Within r²SCAN+U, NiFe$_2$(PO$_4$)$_2$ (space group #14) is found to have a Ni-projected ⟨ω$_{ph}$⟩ of 217 cm⁻¹, a Fe-projected ⟨ω$_{ph}$⟩ of 199 cm⁻¹, a P-projected ⟨ω$_{ph}$⟩ of 636 cm⁻¹ and an O-projected ⟨ω$_{ph}$⟩ of 515 cm⁻¹.
Within r²SCAN + spin-orbit coupling, CaYCuSe$_3$ (space group #63) is found to have an intrinsic Seebeck coefficient at 600 K of -243 μV/K and an intrinsic Seebeck coefficient at 900 K of -223 μV/K.
Within r²SCAN and HSE06, Gd2Si2O7 (space group P21/c) is found to have a largest ω$_{LO}$ among the polar modes of 1061 cm⁻¹.
AgTaTeO$_6$ (space group #163) (calculated at 600 K) was studied in DFT-r2SCAN, where its median group velocity of heat-carrying phonons along the direction of highest thermal conductivity equals 1.9 km/s and its τ$_{median}$ of heat carriers along the axis of largest κ equals 1.3 ps.
vanadium diphosphide (VP$_2$) (space group #12) was studied in r²SCAN + spin-orbit coupling (remark: The undoped crystal's own electrons and holes change the coefficient by 10 μV/K or more up to 10²¹ per cm³ at 300 K, up to 10²¹ at 600 K and up to 10²¹ at 900 K, and the second set's often at heavier doping and lower temperature too. Those values, of which some even have their sign reversed, hang on the overlap, and on giving electrons and holes the same relaxation time. r2SCAN can close a real gap. HSE06 gives these bands no gap), where its intrinsic S at T = 300 K (DOS scattering model) equals -15 μV/K, its intrinsic S at T = 600 K (DOS scattering model) equals -9 μV/K and its intrinsic S at T = 900 K (DOS scattering model) equals 2 μV/K.
SnNbO$_4$ (space group #8) was studied in DFT-r2SCAN, where its theoretical direct gap E$_g$^dir equals 1.64 eV and its theoretical E$_g$ (with SOC) equals 1.27 eV.
SrVF6 (space group P-1) was studied in r²SCAN+U, where its formation energy per atom equals -3.52 eV atom⁻¹.
Ba$_2$GaSnAs (space group #11) was studied in r²SCAN + spin-orbit coupling (remark: The undoped crystal's own electrons and holes change the coefficient by 10 μV/K or more up to 10¹⁹ per cm³ at 300 K, up to 10²⁰ at 600 K and up to 10²⁰ at 900 K, and the second set's often at heavier doping and lower temperature too. Those values hang on the gap, and on giving electrons and holes the same relaxation time. r2SCAN usually makes a gap too narrow. HSE06 gives these bands a gap of 0.22 eV), where its σ/τ at zero doping and T = 300 K equals 1.5 ×10¹⁸ per Ω m s, its σ/τ at zero doping and T = 600 K equals 4.9 ×10¹⁸ per Ω m s and its σ/τ at zero doping and T = 900 K equals 8.8 ×10¹⁸ per Ω m s.
SrMoF6 (space group P-1) was studied in r²SCAN+U, where its mean Sr on-site force constant equals 66 N/m, its mean Mo on-site force constant equals 601 N/m and its mean F on-site force constant equals 132 N/m.
Sr$_4$RhZn$_3$ (space group #25) was studied in DFT-r2SCAN, where its ω$_p$ (E ∥ a) equals 4.2 eV, its plasma energy ħω_p in the b direction equals 3.0 eV and its plasma energy along the c axis equals 1.9 eV.
wurtzite LaN (space group P63mc) was studied in DFT-r2SCAN (remark: signs depend on the cell's orientation), where its second-order nonlinear coefficient d$_{33}$ equals 34.7 pm/V and its second-order nonlinear coefficient d$_{31}$ equals -13.9 pm/V.
Within r²SCAN+U+rVV10 and HSE06, VW$_2$Se$_2$S$_4$ (space group #156) is found to have a wavenumber ν̃ of the most intense IR line of 343 cm⁻¹, an intensity of the strongest IR band of 17.1 km/mol, a total infrared absorption intensity of 31.1 km/mol and a largest ω$_{LO}$ among the polar modes of 434 cm⁻¹.
Within HSE06 + spin-orbit coupling, holes in BiGaCl4 (space group C2/c) is found to have a thermopower S with 1e+18 carriers/cm³ at 900 K of 771 μV/K, a thermopower S with 1e+19 carriers/cm³ at 900 K of 572 μV/K, a thermopower S with 1e+20 carriers/cm³ at 900 K of 374 μV/K and a thermopower S with 1e+21 carriers/cm³ at 900 K of 173 μV/K.
Within r²SCAN+rVV10, Cs2GeCl6 (space group Fm-3m) (remark: without LO-TO splitting) is found to have a highest optical phonon frequency at Γ of 302 cm⁻¹.
Within DFT-r2SCAN, Ag$_2$NiVS$_4$ (space group #111) is found to have a formation energy per atom of -0.55 eV atom⁻¹.
Within DFT-r2SCAN, magnesium monosulfide (MgS) (space group #160) (remark: without LO-TO splitting) is found to have a highest optical phonon frequency at Γ of 409 cm⁻¹. When MgS (Fm-3m) is measured, the highest zone-centre phonon is 240 cm⁻¹ (infrared spectroscopy).